Calculated properties

According to HSE06, SrTa2Cl12 in I-42d has a calculated Eg^dir of 4.06 eV and a calculated Eg (with SOC) of 3.96 eV.

At the HSE06 level, NaCuS in Pnma shows a calculated Eg^dir of 2.61 eV.

According to HSE06, tetragonal Mg3ScO3N in P4/mmm has a calculated Eg^dir of 2.08 eV, a D_calc of 3.75 g cm⁻³ and a signed distance to the hull of all other phases (positive above) of 47 meV per atom.

At the r2SCAN level, rhombohedral RhBO3 in R-3c shows a calculated Eg^dir of 1.65 eV.

According to HSE06, tetragonal Ag2WS4 in I-42m has a calculated Eg^dir of 2.48 eV.

At the HSE06 level, monoclinic NaSbO2 in C2/c shows a calculated Eg^dir of 2.38 eV.

According to HSE06, monoclinic Lu2OSI2 in P21/m has a calculated Eg^dir of 3.70 eV.

At the HSE06 level, Nb2O4(TeO3) in C2 shows a calculated Eg^dir of 4.04 eV and a calculated Eg (with SOC) of 3.72 eV.

At the r²SCAN+D4 level, GaCl in Cmcm shows a calculated Eg^dir of 2.00 eV.

At the r2SCAN level, orthorhombic K2AuAs in Cmcm shows a calculated Eg^dir of 1.25 eV.

According to HSE06, RbH in P63/mmc has a calculated Eg^dir of 3.77 eV, a D_calc of 2.67 g cm⁻³ and a signed distance to the hull of all other phases (positive above) of 20 meV per atom. As measured, RbH (Fm-3m) has an optical gap of 4.91 eV (at an unstated temperature, by optical transmission). As measured, RbH (rock salt, Fm-3m) has a density of 2.6 g/cm³ (direct determination).

At the HSE06 level, ZnAsP in P21 shows a calculated Eg^dir of 2.29 eV and a D_calc of 4.19 g cm⁻³.

At the HSE06 level, rhombohedral Pb5I2F8 in R3m shows a calculated Eg^dir of 4.27 eV.

According to r2SCAN, tetragonal KLiCdS2 in I-4m2 has a calculated Eg^dir of 2.42 eV.

At the HSE06 level, monoclinic Cs4Ge2BrCl7 in Cm shows a calculated Eg^dir of 2.48 eV.

According to HSE06+D3, chalcopyrite AgAlS2 has a calculated Eg^dir of 3.29 eV, a D_calc of 4.03 g cm⁻³ and a signed distance to the hull of all other phases (positive above) of -47 meV per atom. In the lab, it shows a band gap of 3.13 eV (single crystal, room-temperature gap) and a density of 3.94 g/cm³ (chalcopyrite).

According to HSE06, orthorhombic Hg2SbBr in Pmma has a calculated Eg^dir of 1.06 eV.

According to HSE06, orthorhombic LiCe2N3 in Immm has a calculated Eg^dir of 1.16 eV.

According to HSE06, orthorhombic ordered Mg0.5Cd0.5As2 in F222 has a calculated Eg^dir of 1.53 eV, a D_calc of 4.88 g cm⁻³ and a signed distance to the hull of all other phases (positive above) of 24 meV per atom.

At the r²SCAN+rVV10 level, cubic KTaO3 shows a calculated Eg^dir of 3.27 eV. Experiment gives it a smallest direct gap of 4.15 eV (295 K, spectroscopic ellipsometry).

According to HSE06, rhombohedral Li2WO3(TeO3) in R3 has a calculated Eg^dir of 4.26 eV.

According to HSE06, hexagonal MoAsTe in P63/mmc has a calculated Eg^dir of 1.11 eV.

According to r2SCAN, cubic NaLaRuH6 in F-43m has a calculated Eg^dir of 2.81 eV.

According to HSE06, rhombohedral Li2CaCu2P2 in R-3m has a calculated Eg^dir of 1.87 eV, a D_calc of 3.70 g cm⁻³ and a signed distance to the hull of all other phases (positive above) of -9 meV per atom.

According to r2SCAN, RaPbW2O8 in I-4 has a calculated Eg^dir of 4.39 eV.

According to HSE06, kesterite-type Cu2ZnGeSe4 has a calculated Eg^dir of 1.09 eV. Measurements on it find a band gap of 1.38 eV (powder, diffuse reflectance).

According to PBEsol, La3HoO4Te2 in Amm2 (remark: 4f levels left out) has a calculated Eg^dir of 1.97 eV.

At the HSE06 level, orthorhombic BeGeN2 in Pna21 shows a calculated Eg^dir of 5.03 eV. In experiments on BeGeN2 (Pmc21), the band gap is 4.9 eV (powder, diffuse reflectance).

According to HSE06, orthorhombic GaBr2 in Pnna has a calculated Eg^dir of 3.72 eV.

According to HSE06, tetragonal NaPa2TaO8 in I-42m has a calculated Eg^dir of 4.75 eV.

According to HSE06, orthorhombic CaMnAs2 in Imm2 has a calculated Eg^dir of 0.65 eV.

At the HSE06 level, AgMgF5 in C2/c shows a calculated Eg^dir of 3.26 eV.